DFT results

## BaTiO3 in Amm2
GLLB-SC results
theoretical Eg (direct): 4.435 eV
experiment: BaTiO3 (P4mm): smallest direct gap = 3.05 eV (298 K, optical absorption)

## In4SiGe3O14 in R-3m, #166
HSE06@PBE results
theoretical Eg (direct): 2.762 eV

## zinc silicon nitride (ZnSiN2) in R3m, #160
PBE+D3(BJ) results
theoretical Eg (direct): 0.718 eV

## zinc-blende AlP in F-43m, +2.4% uniaxial strain along [110]
HSE06@PBE results
theoretical Eg (direct): 3.754 eV
experiment: unstrained AlP (F-43m): smallest direct gap = 3.62 eV (experimental value from Madelung's handbook)

## Hf2SnSiO8 in Imm2
HSE06@PBE results
theoretical Eg (direct): 4.369 eV

## Al3GaN4 in Cm, #8, biaxially strained by +1.2% in the (001) plane
DFT-LDA results
theoretical Eg (direct): 3.484 eV
experiment: Al0.75Ga0.25N (alloy, wurtzite, P63mc): band gap = 5.25 eV (film, 300 K, deep-UV photoluminescence)

## Cd2SiO4 in I4/mmm
DFT (PBEsol) results
theoretical Eg (direct): 1.555 eV

## ScInN2 in R-3m, +3% biaxial strain in the (11-20) plane
HSE06+SOC results
theoretical Eg (direct): 3.147 eV

## In2SbI in P6_3mc, #186, biaxially strained by +1% in the (0001) plane
hybrid DFT (HSE06) results
theoretical Eg (direct): 1.208 eV

## CsTlF3 in Fm-3m
HSE06@PBE results
theoretical Eg (direct): 3.801 eV

## AlScLa2O6 in P-6m2, #187, with the lattice vectors of Y2ScAlO6
DFT-LDA results
theoretical Eg (direct): 3.307 eV

## zirconium tetraiodide (ZrI4) in P-43m, #215
LDA+SOC results
theoretical Eg (direct): 2.347 eV

## SnSi2Ge3 in Imm2, #44, under uniaxial strain of -2% in the [010] direction
HSE06@PBE results
theoretical Eg (direct): 1.099 eV

## ScLaSi2O7 in C2, #5, with the lattice vectors of LuScSi2O7
DFT-LDA results
theoretical Eg (direct): 5.029 eV

## Pb2Cs2Cl3I3 in P-4m2, #115
DFT (r2SCAN) results
theoretical Eg (direct): 2.244 eV

## Au3KS2 in C2/m, #12
HSE06@PBE results
theoretical Eg (direct): 2.258 eV

## In3LaB4O12 in R32, #155
hybrid DFT (HSE06) results
theoretical Eg (direct): 5.300 eV

## Tl3B2Ta2NbO12 in Amm2
DFT (PBEsol) results
theoretical Eg (direct): 2.253 eV

## InCuBr4 in R-3m, #166
DFT (PBE) results
theoretical Eg (direct): 1.033 eV

## GaInP2 in P3m1, #156
HSE06@PBE results
theoretical Eg (direct): 1.353 eV
experiment: Ga0.5In0.5P (alloy, F-43m): band gap = 1.9 eV (298 K, direct, disordered, lattice-matched to GaAs, spectroscopic ellipsometry)

## 2H-tungsten diselenide, biaxially strained by -2% in the (0001) plane
GFN1-xTB (tight binding) results
theoretical Eg (direct): 2.003 eV
experiment: unstrained WSe2 (P63/mmc): smallest direct gap = 1.62 eV (spectroscopic ellipsometry)

## alpha-cadmium sulfate
HSE06@PBE results
theoretical Eg (direct): 5.097 eV

## WHfO5 in C2, #5, biaxially strained by +1.2% in the (100) plane
HSE06@PBE results
theoretical Eg (direct): 4.218 eV

## 14H-silicon carbide
HSE06@PBE results
theoretical Eg (direct): 3.956 eV
experiment: SiC (3C, F-43m): smallest direct gap = 6.0 eV (298 K)